Calculated properties

GeSb4Se7 (P-3m1, #164); r²SCAN+rVV10; formation energy from the elements: -0.3 eV atom⁻¹
KInW2O8 (P-3m1); r2SCAN meta-GGA; electron effective mass m*: 2.64 mₑ
IrNi2Co9 (P-62m, #189); DFT (PBEsol); V/N: 11 Å3/atom
Al3As2Sb (P3m1), at 2 GPa; PET-MAD-S 1.6 (machine-learned potential); V/N: 24 Å3/atom
B5N3PAs (Imm2, #44); r2SCAN meta-GGA; electron effective mass m*: 0.34 mₑ
rocksalt zirconium mononitride (Fm-3m, #225); AM05; average DOS within approximately ±0.2 eV of the Fermi level: 0.333 states/eV per atom; mean Fermi velocity ⟨vF⟩: 10.20 10⁵ m/s
CaBa4Te5 (I4/mmm, #139); HSE06 hybrid DFT; lowest ω_opt(Γ) (< 0 if imaginary): 26.73 cm-1
Ni2AuAl (P4/mmm), on the lattice of Ni2AuGa; DFT (PBEsol); magnetic moment: 0.0 μB per atom
Pb4S7O (P1, #1); r2SCAN meta-GGA; mean S–neighbor distance (3 nearest neighbors): 2.641 Å
copper(II) oxide (P4_2/mmc, #131), +2.4% uniaxial strain along [001], other dimensions held; HSE06 hybrid DFT; theoretical VBM–CBM gap: 0.0 eV
Al4Cu2CoIr (Cmm2, #35); DFT (PBEsol) (remark: doubtful); electron-phonon coupling constant λ: 0.145; electron mean free path λ (300 K): 58.36 nm
CaSbAsO6 (P312); mBJ; theoretical smallest direct gap: 5.397 eV
Mg2K2AsP (P4mm, #99), 1 + 1 superlattice; HSE06 hybrid DFT; theoretical VBM–CBM gap: 2.2 eV
NiPtLa (Imma, #74); BLYP; average DOS within approximately ±0.2 eV of the Fermi level: 0.525 states/eV per atom
SnCuY (P6_3mc, #186), on the lattice of YAuSn; r²SCAN+SOC; average DOS within approximately ±0.2 eV of the Fermi level: 0.135 states/eV per atom
LiRbI2 (Cmcm, #63); DFT (PBEsol); electron effective mass m*: 0.32 mₑ
Sn5S3Se2 (Immm, #71); DFT (PBEsol); V/N: 25 Å3/atom
Ba2NiSi3 (Pmm2); SevenNet-l3i5 (machine-learned potential) (remark: without LO-TO splitting); maximum zone-center phonon frequency (no LO-TO splitting): 315 cm-1
Cd5SeTe4 (R3m, #160), -3% biaxial strain in the (0001) plane, other dimensions held; r²SCAN0; theoretical smallest direct gap: 2.171 eV; strain energy Es: 20.73 meV/atom; average in-plane normal stress (+ tensile, − compressive): -3.516 GPa [experimental value: unstrained Cd5SeTe4 (alloy, F-43m): band gap = 1.43 eV (photoluminescence)]
Li2Ga2S3Se (C2), +4.5% shear strain between [001] and [010]; r2SCAN meta-GGA; strain energy Es: 3.378 meV/atom; shear stress component: 1.159 GPa
Sn3Si5 (R3m, #160), at 2 GPa; r2SCAN meta-GGA; lowest ω_opt(Γ) (< 0 if imaginary): 49.62 cm-1
full-Heusler Ni2MnSb; r2SCAN meta-GGA; average DOS within approximately ±0.2 eV of the Fermi level: 0.493 states/eV per atom; mean Fermi velocity ⟨vF⟩: 4.814 10⁵ m/s; spin polarisation in the vicinity of the Fermi level: -16.22 %; largest single-site spin moment (m_max): 3.960 μB
CuBiO2 (P6_3/mmc, #194), on the lattice of YCuO2; DFT (PBEsol) (remark: without LO-TO splitting); maximum zone-center phonon frequency (no LO-TO splitting): 802 cm-1
Y4ScN5 (I4/m, #87), on the lattice of ScIn4N5; DFT (PBEsol) (remark: without LO-TO splitting); maximum zone-center phonon frequency (no LO-TO splitting): 577 cm-1